DFT results

Within HSE06, orthorhombic zinc tin nitride [Pna2₁] is found to have a computed energy gap of 1.4 eV.

wurtzite cadmium(II) telluride [P6₃mc] was studied in PBEsol, where its computed energy gap equals 0.7 eV. In experiments on CdTe (P63mc), the band gap is 1.47 eV (film, UV-Vis absorption).

Within r²SCAN, Al₂GaBN₄ [Pm] (at 12 GPa) is found to have a computed energy gap of 4.2 eV.

ReHf₃S₄Se₄ [P3m1] (at 4 GPa) was studied in SCAN, where its computed energy gap equals 0.0 eV.

Within HSE06, cubic barium titanium oxide [Pm-3m] is found to have a computed energy gap of 3.1 eV. Measurements on it find a band gap of 3.41 eV (thermal gap from high-temperature equilibrium conductivity (above 600 C), conductivity minimum vs PO2).

3R-MoSe2 [R3m] (-2% biaxial strain in the (0001) plane) was studied in GW (G₀W₀@PBE), where its computed energy gap equals 1.1 eV. When MoSe2 (3-layer polytype, R3m) is measured, the optical gap is 1.4 eV (nanostructure, 2 layers, 4 K, photoluminescence).

ordered Ge₀.₅Si₀.₅O₂ [Cmmm] (on the lattice of SnSiO4) was studied in GW (G₀W₀@PBE), where its computed energy gap equals 2.9 eV.

Within HSE06, H₄MnO₂Br₂ [C2/m] (+2% uniaxial strain along [010]) (remark: not the ground state) is found to have a computed energy gap of 4.5 eV.

Within AM05, Co2SiO4 [Fd-3m] is found to have a computed energy gap of 0.0 eV.

ordered SnS₁.₅Se₀.₅ [P3m1] (on the lattice of W2S3Se) was studied in optB86b-vdW, where its computed energy gap equals 0.0 eV.

Within PBEsol, GeSi2 [I-4m2] is found to have a computed energy gap of 0.5 eV.

ZnPtZr₄ [C2/m] was studied in PBE, where its computed energy gap equals 0.0 eV.